First-principles data

CoCuSr4N4 (C2/m) was studied in PET-MAD-S 1.6 (machine-learned potential), where its V/N equals 18 Å³/atom.
Within GW (G₀W₀@PBE), PbBr2 (Cmce) (biaxially strained by +1% in the (001) plane, cell otherwise fixed) is found to have a calculated VBM–CBM gap of 3.7 eV. When unstrained PbBr2 (Pnma) is measured, the band gap is 4.1 eV (8 K, two-photon excitation spectroscopy).
AgYTe2 (P-421m) was studied in PBEsol (remark: doubtful), where its static k value equals 19.
SnSi5C6 (P3m1) was studied in PET-MAD-S 1.6 (machine-learned potential), where its ΔEf equals -0.1 eV/atom.